Simulation summary

Sn2Ge3Te5 (No. 8) was studied in DFT (PBE), where its lattice parameter along the a axis equals 14.53 Å, its lattice parameter b equals 4.333 Å, its c equals 11.10 Å, its density equals 6.039 g/cc, its average nearest-neighbour interatomic distance equals 2.921 Å and its β (conventional cell) equals 120.6 deg. Ga2B3N4As (No. 160) ((0001) plane strained biaxially by -1.2%) was studied in PBE+D3(BJ), where its lattice parameter along the a axis equals 2.686 Å, its c equals 44.35 Å, its density equals 5.442 g/cc, its average nearest-neighbour interatomic distance equals 1.717 Å, its minimum distance from Ga to its nearest neighbors equals 1.831 Å and its maximum distance from Ga to its first-shell neighbors equals 2.016 Å. Si2N2O (Cmc21) (-2.4% uniaxial strain along [100]) was studied in DFT-LDA, where its lattice parameter along the a axis equals 8.674 Å, its lattice parameter b equals 5.533 Å, its c equals 4.857 Å, its density equals 2.855 g/cc, its average nearest-neighbour interatomic distance equals 1.656 Å and its minimum distance from Si to its nearest neighbors equals 1.617 Å. As measured, Si2N2O (Cmc21) has a = 8.891, b = 5.478, c = 4.83 Å (diffraction, on the paper's own axes). As measured, unstrained Si2N2O (sinoite, Cmc21) has a density of 2.84 g/cm³ (calculated from X-ray cell). Ga3AlN4 (No. 6) ((001) plane strained biaxially by -3%) was studied in DFT (PBE), where its lattice parameter along the a axis equals 5.038 Å, its lattice parameter b equals 3.099 Å, its c equals 5.638 Å, its density equals 5.511 g/cc, its average nearest-neighbour interatomic distance equals 1.909 Å and its minimum distance from Al to its nearest neighbors equals 1.876 Å. HfNiSi2 (No. 31) (-0.75% [100] uniaxial strain) was studied in DFT (PBE), where its lattice parameter along the a axis equals 3.837 Å, its lattice parameter b equals 5.718 Å, its c equals 5.178 Å, its density equals 8.576 g/cc, its average nearest-neighbour interatomic distance equals 2.457 Å and its minimum distance from Ni to its nearest neighbors equals 2.367 Å. Within DFT (PBEsol), TiNbW2Co8 (No. 156) is found to have a lattice parameter along the a axis of 4.645 Å, a c of 7.558 Å, a density of 11.52 g/cc, an average nearest-neighbour interatomic distance of 2.432 Å, a minimum distance from Ti to its nearest neighbors of 2.678 Å and a maximum distance from Ti to its first-shell neighbors of 2.854 Å. ScInN2 (No. 166) ((0001) plane strained biaxially by +2.4%) was studied in DFT (PBEsol), where its lattice parameter along the a axis equals 3.330 Å, its c equals 15.36 Å, its density equals 6.343 g/cc, its average nearest-neighbour interatomic distance equals 2.291 Å, its minimum distance from N to its nearest neighbors equals 2.272 Å and its maximum distance from N to its first-shell neighbors equals 2.348 Å. Hf2ZrTiO8 (No. 111) ((001) plane strained biaxially by -1%) was studied in DFT-LDA, where its lattice parameter along the a axis equals 4.936 Å, its c equals 5.035 Å, its density equals 8.448 g/cc, its average nearest-neighbour interatomic distance equals 1.968 Å, its minimum distance from Ti to its nearest neighbors equals 1.849 Å and its maximum distance from Ti to its first-shell neighbors equals 1.849 Å. Ti2HgC2 (No. 99) (+1.5% [110] uniaxial strain) was studied in DFT (PBE), where its lattice parameter along the a axis equals 4.035 Å, its c equals 5.329 Å, its density equals 6.131 g/cc, its average nearest-neighbour interatomic distance equals 2.115 Å, its minimum distance from Hg to its nearest neighbors equals 2.235 Å and its maximum distance from Hg to its first-shell neighbors equals 2.235 Å. HfPt2SeTe5 (No. 156) was studied in PBE+D3(BJ), where its lattice parameter along the a axis equals 3.971 Å, its c equals 16.71 Å, its density equals 9.352 g/cc and its average nearest-neighbour interatomic distance equals 2.711 Å. Within DFT (PBE), GaAl2PAs2 (P3m1) is found to have a lattice parameter along the a axis of 4.001 Å, a c of 9.808 Å, a density of 3.719 g/cc and an average nearest-neighbour interatomic distance of 2.434 Å. MnFe2CoNi8 (Pmm2) (-1.2% uniaxial strain along [010]) was studied in DFT (PBE), where its lattice parameter along the a axis equals 3.554 Å, its lattice parameter b equals 3.529 Å, its c equals 10.68 Å, its density equals 8.615 g/cc, its average nearest-neighbour interatomic distance equals 2.487 Å and its minimum distance from Co to its nearest neighbors equals 2.465 Å. Within DFT (PBE), LuGa3 (Pm-3m) is found to have a lattice parameter along the a axis of 4.219 Å, a density of 8.495 g/cc and an average nearest-neighbour interatomic distance of 2.983 Å. In the lab, it shows a = 4.19 Å (Cu3Au type). Within DFT (PBEsol), Ti2Hf3Nb2C7 (Imm2) (at 10 GPa) is found to have a lattice parameter along the a axis of 3.131 Å, a lattice parameter b of 4.432 Å, a c of 21.87 Å, a density of 9.862 g/cc, an average nearest-neighbour interatomic distance of 2.187 Å and a minimum distance from Ti to its nearest neighbors of 2.137 Å. ErGa3 (Pm-3m) (at 15 GPa) was studied in DFT (PBEsol), where its lattice parameter along the a axis equals 3.965 Å, its density equals 10.03 g/cc, its average nearest-neighbour interatomic distance equals 2.803 Å, its minimum distance from Ga to its nearest neighbors equals 2.803 Å, its maximum distance from Ga to its first-shell neighbors equals 2.803 Å and its volumetric change equals -13.67 %. As measured, ErGa3 (Pm-3m) at ambient pressure has a = 4.211 Å (diffraction). Within DFT (PBE), AsTe (No. 225) (+1.6% [111] uniaxial strain) is found to have a lattice parameter along the a axis of 5.929 Å, a density of 6.456 g/cc, an average nearest-neighbour interatomic distance of 2.964 Å, a minimum distance from As to its nearest neighbors of 2.964 Å, a maximum distance from As to its first-shell neighbors of 2.964 Å and a mean transverse normal strain of -0.658 %. Within r2SCAN meta-GGA, Na2TaNbO6 (R3) is found to have a lattice parameter along the a axis of 5.481 Å, a c of 13.70 Å, a density of 5.813 g/cc, an average nearest-neighbour interatomic distance of 2.006 Å and a maximum distance from Na to its first-shell neighbors of 2.550 Å. Within DFT (PBEsol), Mn2CoO3 (Immm) (-0.8% biaxial strain in the (001) plane) is found to have a lattice parameter along the a axis of 3.014 Å, a lattice parameter b of 4.255 Å, a c of 9.011 Å, a density of 6.231 g/cc, an average nearest-neighbour interatomic distance of 2.116 Å and a minimum distance from Mn to its nearest neighbors of 2.105 Å. SiO2 (P6222) was studied in DFT (PBEsol), where its lattice parameter along the a axis equals 5.107 Å, its c equals 5.588 Å, its density equals 2.372 g/cc, its average nearest-neighbour interatomic distance equals 1.625 Å and its closest interatomic contact involving silicon equals 1.625 Å. When it is measured, a = 5, c = 5.46 Å (β-quartz) and the density is 2533 kg/m³ (β-quartz, high-temperature phase). Within DFT (PBE), ScInGaN3 (No. 15) is found to have a lattice parameter along the a axis of 5.454 Å, a lattice parameter b of 9.690 Å, a c of 5.492 Å, a density of 6.529 g/cc, an average nearest-neighbour interatomic distance of 2.185 Å and a β (conventional cell) of 107.9 deg. Fe2Co3Pt (No. 65) (-1% [001] uniaxial strain) was studied in DFT (PBEsol), where its lattice parameter along the a axis equals 4.120 Å, its lattice parameter b equals 12.21 Å, its c equals 2.778 Å, its density equals 11.49 g/cc, its average nearest-neighbour interatomic distance equals 2.409 Å and its minimum distance from Pt to its nearest neighbors equals 2.485 Å. Co5PdNi (No. 8) ((001) plane strained biaxially by -1%) was studied in DFT (PBE), where its lattice parameter along the a axis equals 8.343 Å, its lattice parameter b equals 2.528 Å, its c equals 7.662 Å, its density equals 9.494 g/cc, its average nearest-neighbour interatomic distance equals 2.472 Å and its minimum distance from Pd to its nearest neighbors equals 2.528 Å. Mo2Ru3Co (Cm) (+0.8% uniaxial strain along [010]) was studied in DFT (PBE), where its lattice parameter along the a axis equals 9.785 Å, its lattice parameter b equals 2.766 Å, its c equals 6.387 Å, its density equals 10.98 g/cc, its average nearest-neighbour interatomic distance equals 2.629 Å and its minimum distance from Co to its nearest neighbors equals 2.615 Å. Within PBE+D3(BJ), AlB2Sb3 (No. 187) is found to have a lattice parameter along the a axis of 3.705 Å, a c of 22.13 Å, a density of 5.224 g/cc and an average nearest-neighbour interatomic distance of 2.242 Å.